DFT results

Formula; Symmetry; System; expt.; Theory; Result
CuK2S4V; Fddd; -; -; DFT (PBE); heat of formation -1.0 eV per atom
H4Si; I-42m; -; -; r2SCAN+D3; "density 0.81 g/cm3; energy above the convex hull of competing phases 6 meV atom⁻¹"
F7FeRe; Cm; -; -; r2SCAN meta-GGA; r2SCAN saturation magnetization μ_0M_s 0.18 T
K2CoAlO4; C2; -; -; r2SCAN+U; "density 3.23 g/cm3; energy above the convex hull of competing phases 24 meV atom⁻¹"
CrI6K2Li; P-3m1; -; -; r2SCAN+rVV10; "density 4.04 g/cm3; energy above the convex hull of competing phases 45 meV atom⁻¹; atomization energy per atom 2.76 eV per atom"
Cl6SnTl2; Fm-3m; -; -; r2SCAN+rVV10; bulk modulus K 23 GPa
BaCo2S4; I4/m; -; -; r2SCAN meta-GGA; atomic volume 22 Å³/atom
Br3SV; P2/c; -; -; r2SCAN+U+rVV10; "highest magnetic moment on any atom 1.20 μB; magnetization 0.00 T; energy change from FM to the most stable non-FM ordering -48 meV per magnetic atom"
AlO8Rb3V2; P-3m1; -; -; r2SCAN+rVV10; heat of formation -2.7 eV per atom
Ca3FeO16S4; Pmm2; -; -; r2SCAN meta-GGA; "density 3.17 g/cm3; energy above the convex hull of competing phases 37 meV atom⁻¹; atomization energy per atom 4.97 eV per atom"
Cl2F2Th; C2/m; -; -; r2SCAN+rVV10; "density 5.57 g/cm3; energy above the convex hull of competing phases -4 meV atom⁻¹; atomization energy per atom 5.67 eV per atom"
zavaritskite (BiFO); -; -; band gap 3.64 eV (optical gap); r2SCAN+rVV10; calculated smallest direct gap 3.77 eV
Cu4Te2Ti; R-3m; -; -; rev-vdW-DF2; heat of formation 0.0 eV per atom
CsCuO; Cmcm; -; volume 25.60 Å³/atom (diffraction); r2SCAN meta-GGA; atomic volume 26 Å³/atom
Be2CsKO3; Fmm2; -; -; r2SCAN meta-GGA; atomic volume 16 Å³/atom
AgPb3Zr5; P63/mcm; -; -; r2SCAN meta-GGA; "density 9.75 g/cm3; energy above the convex hull of competing phases -10 meV atom⁻¹; atomization energy per atom 4.76 eV per atom; DOS(EF) 0.80 per eV per atom"
ClLuO; P4/nmm; -; -; rev-vdW-DF2; atomic volume 16 Å³/atom
AsBaLi2SbZn; C2/m; without spin polarization; -; DFT (PBE); atomic volume 24 Å³/atom
Cs2LiO4V; Cmc21; -; volume 19.02 Å³/atom (diffraction); r2SCAN+rVV10; atomic volume 18 Å³/atom
NiY; Pm-3m; -; NiY (Pnma): volume 20.34 Å³/atom (diffraction); r2SCAN meta-GGA; atomic volume 19 Å³/atom
thiospinel CuNi2S4; -; -; -; r2SCAN+rVV10; heat of formation -0.4 eV per atom
B2O3; Fdd2; -; B2O3 (hexagonal, P3121): formation enthalpy -2.6398 eV/atom (298 K); HSE06 hybrid DFT; heat of formation -2.5 eV per atom
B3C3La clathrate; -; -; -; r2SCAN meta-GGA; "density 5.81 g/cm3; atomization energy per atom 6.61 eV per atom"
Mn2O3; C2/m; -; -; r2SCAN+U; net spin moment 0.0 Bohr magnetons per atom